Computed values

W$_2$Se$_2$STe in Cm, monoclinic | r²SCAN+rVV10 | volume 21 Å³/atom
TaNb2Mo3 in P4/mmm | TPSS | volume 17 Å³/atom
HfZrSnC in P-6m2, hexagonal | BEEF-vdW | volume 18 Å³/atom
Y$_2$InGaN$_4$ in Amm2, orthorhombic | PET-MAD-S 1.6 (machine-learned potential) | volume 16 Å³/atom
ZrNi$_6$Al in P4/mmm, tetragonal, at 4 GPa | EAM (force field) | volume 12 Å³/atom
SrZn$_2$In in F-43m, cubic | DFT (LDA) | volume 21 Å³/atom
TiPtS$_2$Se$_2$ in P-3m1, trigonal, at 3 GPa | HSE06+D3(BJ) | volume 18 Å³/atom
MoCo$_2$ in Cmcm, orthorhombic, at 5 GPa | DFT-PBEsol | volume 11 Å³/atom
Cu$_2$CdGeSeTe$_3$ in Cm, monoclinic, -0.75% biaxial strain in the (001) plane | hybrid DFT (HSE06) | volume 27 Å³/atom
CaGeP$_2$ in I-42d, tetragonal | DFT (r2SCAN) | volume 23 Å³/atom
LuCoH6 in R-3m, +0.75% biaxial strain in the (0001) plane | PET-OMAD-S+D3(BJ) (machine-learned potential) | volume 7 Å³/atom
ZrIrGa$_5$ in P4/mmm, tetragonal | BEEF-vdW | volume 18 Å³/atom
Sc3In2AlN6 in P-3m1 | DFT (r2SCAN) | volume 11 Å³/atom
BaBi$_2$Te$_4$ in R-3m, rhombohedral | r²SCAN+rVV10 | volume 37 Å³/atom
GaAl$_3$PAs$_3$ in Amm2, orthorhombic, -1.5% biaxial strain in the (001) plane | DFT-PBEsol | volume 22 Å³/atom
WCuAl$_4$ in P4/mmm, tetragonal | DFT (r2SCAN) | volume 17 Å³/atom
Ba$_2$La$_2$Te$_3$S in Cm, monoclinic | PET-OMAD-S (machine-learned potential) | volume 34 Å³/atom
BaCuZnAl in R3m, rhombohedral | r²SCAN+SOC | volume 24 Å³/atom
Ta2Nb2AsN3 in Pmm2, +1.6% biaxial strain in the (001) plane | hybrid DFT (HSE06) | volume 13 Å³/atom
VMn$_2$ in I4/mmm, tetragonal | DFT (r2SCAN) | volume 11 Å³/atom
GeSi$_5$ in Imm2, orthorhombic, at 6 GPa | PET-OMAD-S (machine-learned potential) | volume 19 Å³/atom
Z-phase NbCrN | SCAN | volume 11 Å³/atom [measured: volume 11.36 Å³/atom (diffraction)]
Pt$_4$Ag in C2/m, monoclinic | optPBE-vdW | volume 16 Å³/atom
Cu$_7$Ga in Fm-3m, cubic | vdW-DF | volume 13 Å³/atom
D03 Fe$_3$Ge | hybrid DFT (HSE06) (remark: doubtful: the run may have ended in a false, metastable or unconverged electronic or spin state) | volume 13 Å³/atom [measured: Fe3Ge (P63/mmc): volume 12.21 Å³/atom (diffraction)]
Sc$_2$CrMn$_2$Fe in C2/m, monoclinic | MACE-MPA-0 (machine-learned potential) | volume 14 Å³/atom
RbAuSe in Cmcm | DFT-PBEsol | volume 32 Å³/atom [measured: volume 31.76 Å³/atom (diffraction)]
CsLuS2 in R-3m | hybrid DFT (HSE06) | volume 28 Å³/atom
Li2TlBiI4Br2 in P1 | PBEsol+D3(BJ) | volume 34 Å³/atom
Ca2Y6Ga3Si in I4mm | SevenNet-l3i5 (machine-learned potential) (remark: doubtful: it relaxed to a cell whose proportions differ from the given one's by over 8%) | volume 27 Å³/atom
InAl2P2Sb in I-4m2 | DFT (r2SCAN) | volume 25 Å³/atom
LuCuSi in P6$_3$/mmc, hexagonal | r²SCAN+SOC | volume 17 Å³/atom [measured: volume 17.33 Å³/atom (diffraction)]